[r2SCAN+rVV10] Pd₂SSeTe₂ (P3m1, No. 156), I-on-Se substitution (site 2 of 2), substitution level 1/6: average DOS within approximately ±0.4 eV of the Fermi level = 0.430 states/eV per atom
[DFT-PBEsol] B2 AlIr, neutral Al antisite on the Ir site, 32-atom host supercell (remark: doubtful): average DOS within approximately ±0.4 eV of the Fermi level = 0.257 states/eV per atom
[DFT-PBE] face-centered cubic Cu, Fe on a lattice site, substitution level 1/27 (remark: doubtful): average DOS within approximately ±0.4 eV of the Fermi level = 0.410 states/eV per atom
[DFT-PBEsol] Ni (Fm-3m): average DOS within approximately ±0.4 eV of the Fermi level = 1.487 states/eV per atom, degree of spin polarisation around E_F = -69.95 %, max. atomic spin moment m_s = 0.683 Bohr magnetons [experimental value: ordered moment = 0.6 μB (for Ni, reduced to saturation at 0 K)]
[WC] MoN₂W (P3m1, No. 156): average DOS within approximately ±0.4 eV of the Fermi level = 0.387 states/eV per atom
[DFT-r2SCAN] rock-salt PSn, Sb-on-Sn substitution, substitution level 1/16: average DOS within approximately ±0.4 eV of the Fermi level = 0.312 states/eV per atom
[SCAN] TaWSe2Te2 (P3m1) (remark: doubtful: the average over energy may be far from the value at the Fermi level itself, and can even change the other way): average DOS within approximately ±0.4 eV of the Fermi level = 0.397 states/eV per atom
[revPBE] CaHfNi₁₀ (P6/mmm, No. 191), Cd-on-Ni substitution (site 1 of 3), x_Cd = 10%: average DOS within approximately ±0.4 eV of the Fermi level = 0.991 states/eV per atom, degree of spin polarisation around E_F = -18.56 %, max. atomic spin moment m_s = 0.241 Bohr magnetons
[PBE+D3(BJ)] WNbO4 (P-6m2), neutral Nb-on-W antisite, 24-atom cell (remark: doubtful): average DOS within approximately ±0.4 eV of the Fermi level = 0.359 states/eV per atom
[WC] As₂TiZr (P-6m2, No. 187): average DOS within approximately ±0.4 eV of the Fermi level = 0.426 states/eV per atom
[DFT-r2SCAN] Hf2CN (P4/mmm): average DOS within approximately ±0.4 eV of the Fermi level = 0.194 states/eV per atom
[DFT-PBEsol] AsGa₂Sb (P3m1, No. 156), neutral interstitial Ga, 36-atom host supercell: average DOS within approximately ±0.4 eV of the Fermi level = 0.189 states/eV per atom
[DFT-PBE] Ni2HgPb (P-6m2): average DOS within approximately ±0.4 eV of the Fermi level = 0.584 states/eV per atom
[DFT (LDA)] Ni₃PdSi₄ (Pm, No. 6), neutral Si-site vacancy (site 2 of 4), 32-atom host supercell: average DOS within approximately ±0.4 eV of the Fermi level = 0.287 states/eV per atom
[DFT-PBEsol] AlEuGa₂Pt (C2, No. 5): average DOS within approximately ±0.4 eV of the Fermi level = 1.043 states/eV per atom, degree of spin polarisation around E_F = 61.04 %, max. atomic spin moment m_s = 6.651 Bohr magnetons, alloy formation enthalpy from the I4mm parent compounds EuPtGa₃ and EuPtAl₃ = -34.00 meV atom⁻¹
[DFT-PBE] AgAlO₁₂Sb₄ (P2/m, No. 10) (remark: doubtful): average DOS within approximately ±0.4 eV of the Fermi level = 0.060 states/eV per atom
[DFT-PBE] GePd₂Pt₂Si₃ (Pm, No. 6): average DOS within approximately ±0.4 eV of the Fermi level = 0.258 states/eV per atom
[DFT-PBEsol] FeB-type TiSi (Pnma), neutral Si vacancy, 32-atom cell: average DOS within approximately ±0.4 eV of the Fermi level = 0.553 states/eV per atom
[DFT (LDA)] HfZr2N3 (P-6m2): average DOS within approximately ±0.4 eV of the Fermi level = 0.257 states/eV per atom
[DFT-PBEsol] MoN₂Nb (P-6m2, No. 187), neutral N-site vacancy, 48-atom host supercell: average DOS within approximately ±0.4 eV of the Fermi level = 0.426 states/eV per atom
[LDA (VWN)] WGeSi (I4mm), Ta substituting for W, 20% Ta: average DOS within approximately ±0.4 eV of the Fermi level = 0.253 states/eV per atom
[rev-vdW-DF2] NiW (P4/mmm, No. 123), neutral W-site vacancy, 32-atom host supercell: average DOS within approximately ±0.4 eV of the Fermi level = 0.861 states/eV per atom
[DFT-PBE] YCo2B2 (I4/mmm), Pd substituting for Co, 1 in 10: average DOS within approximately ±0.4 eV of the Fermi level = 0.383 states/eV per atom
[rSCAN] CoCuPt (P3m1, No. 156): average DOS within approximately ±0.4 eV of the Fermi level = 0.790 states/eV per atom, degree of spin polarisation around E_F = -60.19 %, max. atomic spin moment m_s = 2.026 Bohr magnetons
[SCAN] LiCo6P4 (P-6m2), Te substituting for P (9-fold site), 12.5% Te: average DOS within approximately ±0.4 eV of the Fermi level = 0.559 states/eV per atom
[DFT-PBEsol] Cu₂Ni (Immm, No. 71), neutral Ni-site vacancy, 27-atom host supercell (remark: doubtful): average DOS within approximately ±0.4 eV of the Fermi level = 0.769 states/eV per atom
[DFT-PBE] Ti2CN (R-3m), O substituting for C, 25% O: average DOS within approximately ±0.4 eV of the Fermi level = 0.339 states/eV per atom
[DFT-PBEsol] TaNbCN (P3m1), neutral N interstitial, 36-atom cell: average DOS within approximately ±0.4 eV of the Fermi level = 0.397 states/eV per atom
[DFT-PBEsol] TiTaNb2N4 (P3m1), neutral N vacancy (next to 3 Nb and 3 Ta), 32-atom cell: average DOS within approximately ±0.4 eV of the Fermi level = 0.374 states/eV per atom
[PBE+D3(BJ)] HfSiTe (P4/nmm, No. 129), neutral Te-site vacancy, 24-atom host supercell: average DOS within approximately ±0.4 eV of the Fermi level = 0.328 states/eV per atom
[DFT (LDA)] Be₄TiV (F-43m, No. 216), Zr-on-Ti substitution, x_Zr = 25%: average DOS within approximately ±0.4 eV of the Fermi level = 0.860 states/eV per atom, degree of spin polarisation around E_F = -15.23 %, net spin magnetic moment per cell = 4.854 Bohr magnetons, max. atomic spin moment m_s = 0.764 Bohr magnetons
[SCAN] HfTa2C3 (P2/m), Si substituting for C (site 2 of 4), 16.7% Si: average DOS within approximately ±0.4 eV of the Fermi level = 0.281 states/eV per atom